r²SCAN gives Mn6O (P-31m) (-0.75% uniaxial strain along [11-20]) an average volume per atom of 9.9 Å³/atom.

QSGW gives KBaP (F-43m) (+2.4% biaxial strain in the (110) plane, other dimensions held) a theoretical Eg (direct) of 2.545 eV.

r²SCAN gives Ca3Mn2O7 (I4/mmm) (remark: not the ground state) a length of lattice vector a of 3.719 angstrom, a lattice parameter c of 19.17 angstrom, a ρ of 4.285 g/cm^3 and an avg. NN distance rNN of 2.000 angstrom. Experiment gives it a = 3.683, c = 19.575 Å (Ruddlesden-Popper n=2).

r2SCAN+D4 predicts that HgO (P3221) (+2% uniaxial strain along [11-20]) has a theoretical energy gap of 1.76 eV. In experiments on unstrained HgO (Pnma), the band gap is 2.2 eV (at an unstated temperature).